Calculated properties

PBEsol predicts that a (10-11) slab of NbMn2AlC2 in P63/mmc has a surface energy of 2.22 J/m².
r2SCAN gives Ti9V2Co2NiC11 in P4/mmm (remark: the magnetic order is undecided) a magnetic moment of 0.17 μB per atom.
HSE06 gives La5P3Te in C2/m a largest atomic moment of 0.09 μB and a magnetisation of 0.04 T.
r2SCAN gives NaFe4Sb12 in Cm a bulk modulus of 49 GPa. When NaFe4Sb12 (filled skutterudite, Im-3) is measured, the bulk modulus is 94 GPa (300 K, high-pressure synchrotron powder XRD).